grattarolaite (Fe₃PO₇) by DFT-r2SCAN -> largest atomic spin magnetic moment 4.040 μB; vs measured: ordered moment 4.14 μB (for Fe, at 4.5 K, by neutron diffraction, on a powder)